compound	symmetry	theory	calculated band gap [eV]	expt.
strontium ruthenium arsenide SrRu₂As₂	No. 139	r2SCAN meta-GGA	0.00	band gap = 0 eV (a metal, no gap)
Bi₄SiSe₇	No. 164	r2SCAN+rVV10	0.59	-
SnGe₂O₆	No. 15	r2SCAN meta-GGA	3.06	-
BaGeN₂	No. 64	r2SCAN meta-GGA	2.70	-
MgGa2GeN4	I-42m	r2SCAN meta-GGA	2.62	-
AlAgGeTe₄	No. 82	r2SCAN+rVV10	0.69	-
Sc₂VO₈As	No. 119	r2SCAN meta-GGA	3.55	-
strontium chromium tantalum oxide Sr₄CrTaO₈	No. 65	r2SCAN+U	3.16	-
neptunium iodide NpI₃	No. 63	r2SCAN+rVV10	1.55	-
Sr₂SiTe₂S₂	No. 11	r2SCAN+rVV10	1.32	-
HfBe₁₃ intermetallic	No. 226	r2SCAN meta-GGA	0.00	-
BaBiO₅N	No. 8	r2SCAN meta-GGA	2.46	-
Ba3CaSb2O9	C2/c	r2SCAN meta-GGA	4.25	-
calcium molybdenum oxide CaMoO₄	No. 12	r2SCAN meta-GGA	4.42	CaMoO4 (tetragonal scheelite, I41/a): band gap = 4.5 eV (single crystal, optical absorption)
cerium molybdenum carbide Ce₂Mo₂C₃	No. 12	r2SCAN meta-GGA	0.00	-
LiMnO₅P	No. 2	r2SCAN+U	1.53	-